[MS1] SrPd4Ag (F-43m), Zr substituting for Sr, 1 in 4 (remark: doubtful: it includes the strain energy of another functional's geometry): substitution energy E_sub = -0.91 eV
[DD-r2SCANH] zinc telluride (ZnTe) (No. 164): calculated width of the largest electronic gap close to EF = 2.064 eV, calculated HOMO-LUMO gap = 2.064 eV [measured: ZnTe (F-43m): band gap = 2.39 eV (2 K)]
[PBEsol+D3(BJ)] gamma-tellurium dioxide (No. 19), Se_O center (next to 1 Te), 1 in 16 (remark: doubtful: it includes the strain energy of another functional's geometry): substitution energy E_sub = 2.67 eV
[HSE06] CuFeSb (P4/nmm), (100) surface, 9.6 Å film: near-Fermi-level density of states (DOS, window half-width ≈ 0.2 eV) = 0.202 states/eV per atom, near-EF spin polarization = 13.93 %, largest on-site spin moment = 3.213 Bohr magnetons
[PBEsol] Cr3Ta2NbC6 (P3m1), Cl substituting for C (site 5 of 6), 1 in 24: lattice constant a = 3.087 Å, c-axis length = 14.44 Å, average nearest-neighbor distance at the 6-coordinate dopant site = 2.439 Å, volume change per atom = 2.268 %
[r²SCAN] Ga2AlP3 (Pm), neutral Ga vacancy (site 4 of 4), 24-atom cell (remark: doubtful: the moment doesn't fit the electron count, so bands are partly filled on this k-mesh): total spin moment ms of the cell = 1.406 Bohr magnetons, largest on-site spin moment = 0.228 Bohr magnetons
[r²SCAN] CoPdO3 (No. 148), V_O^{0} center, 40-atom cell, from the pure elements: formation energy E_f = 1.86 eV
[PET-OMat-S (machine-learned potential)] Pd9CuIn2 (No. 123), Cu_In^{0} center, 24-atom cell, from the pure elements: formation energy E_f = 1.63 eV
[HSE06] Ca3W2N6, (101) thin film, about 8 Å thick (on the ordered crystal's own axes) (remark: doubtful: this k-mesh is coarse for a metal): CBM depth below vacuum = 3.03 eV
[r²SCAN] Mn2Ga2Se5, Si_Ga center in a sheet, 12.5% Si (remark: not the ground state): distance between the outermost atomic planes = 12.72 Å, average nearest-neighbor distance at the 4-coordinate dopant site = 2.356 Å, change in the in-plane area per atom = 0.979 %
[HSE06] RbMnCl2Br (No. 140), V_Cl^{0} center, 30-atom cell (remark: doubtful): total spin moment ms of the cell = 0.495 Bohr magnetons, largest on-site spin moment = 4.569 Bohr magnetons
[OFR2] β-chromium arsenate, Pb_Cr center, 1 in 8: total spin moment ms of the cell = 20 Bohr magnetons, largest on-site spin moment = 2.824 Bohr magnetons